Formula; Space group; Case; experimental value; Functional; Theoretical band gap E_g [eV]
Ba2ZnSn; Fm-3m; -; -; DFT (PBEsol); 0.0
Ti2Ag3; P4/nmm; (100)-oriented surface, t_film = 10.0 Å; -; hybrid DFT (HSE06); 0.0
D03 Fe3Ni; -; -; -; hybrid DFT (HSE06); 0.0
antifluorite lithia; -; (110)-oriented surface, t_film = 4.9 Å; bulk Li2O (Fm-3m): optical gap 6.6 eV (optical absorption); PBEsol+D3(BJ); 3.1
HfVSnS6; Cm; -; -; r²SCAN+D3(BJ); 0.2
ordered SnS0.5Se0.5; Pmc21; 2D form, 1L; -; DFT-LDA; 1.2
BaGe2; P4332; -; BaGe2 (orthorhombic, Pnma): band gap 1.0 eV; MS0; 0.3
MoPd2Ge3; Pmc21; -; -; hybrid DFT (HSE06); 0.0
BaPtGe; P213; (001)-oriented surface, t_film = 10.1 Å; -; DFT (r2SCAN); 0.0
TaCo6Ge6; P6/mmm; (10-11) surface, 11.2 Å film; -; DFT (PBEsol); 0.0
uranium diarsenide (UAs2); Pnma; -; UAs2 (P4/nmm): band gap 0 eV (a metal, no gap); DFT (r2SCAN); 0.0
TiRu2Si; -; (110) slab, thickness ~15 Å, Ge replacing the outermost Si atoms; -; DFT (r2SCAN); 0.0
Fe3PtNi4; Cmmm; -; -; hybrid DFT (HSE06); 0.0
Ca2Pd6Ga; C2/m; (001)-oriented surface, t_film = 11.7 Å; -; DFT-LDA; 0.0
PtSiGe; P4/mmm; -; -; hybrid DFT (HSE06); 0.0
Hf2TeSeH2I2; Pm; -; -; DFT-LDA; 1.4
ordered Mo3Sb0.5As0.5; Pm-3; -; -; HSE12s; 0.0
PbAt2; R-3m; 2D form, 3L; -; hybrid DFT (HSE06); 2.3
VCr3Rh20; Fmm2; -; -; GAM; 0.0
Ba2MgAu6Al; -; (11-20) slab, film thickness ~10 Å, plane indexed on the ordered lattice; -; DFT (r2SCAN); 0.0
YNbIr2Sb2; Pmn21; (110) surface, 8.0 Å film; -; TASK; 0.3
ordered In0.4Ga0.6As0.2Sb0.8; Imm2; (100)-oriented surface, t_film = 8.7 Å; -; HSE03; 1.0
HfTiNbPd; P4mm; (110)-oriented surface, t_film = 6.9 Å; -; MVS; 0.0
Nb3MoRu2; Cmmm; (100)-oriented surface, t_film = 8.9 Å; -; hybrid DFT (HSE06); 0.0
Nb8Mn; I4/mmm; (100)-oriented surface, t_film = 9.7 Å; -; hybrid DFT (HSE06); 0.0
TiVAs; P4/nmm; -; -; hybrid DFT (HSE06); 0.0
ordered Ga0.6Al0.4P0.4Sb0.6; Cm; (010)-oriented surface, t_film = 8.3 Å; -; hybrid DFT (HSE06); 1.5
PdCu2Sn2; P-6m2; (11-20)-oriented surface, t_film = 8.8 Å; -; SOGGA; 0.0
ScZr2Zn6; -; (10-10) slab, ~13 Å slab cut parallel to {11-20} of the hexagonal parent structure, with Mg occupying the outermost Zn sites; -; DFT (PBEsol); 0.0
HfZrSn; Pnma; (010)-oriented surface, t_film = 9.6 Å; -; HISS+SOC; 0.0
In5AlAs6; P31m; (10-10)-oriented surface, t_film = 6.4 Å; -; DFT-LDA; 0.9
ordered BaSn0.75Ge0.25O3; P1; -; -; hybrid DFT (HSE06); 4.1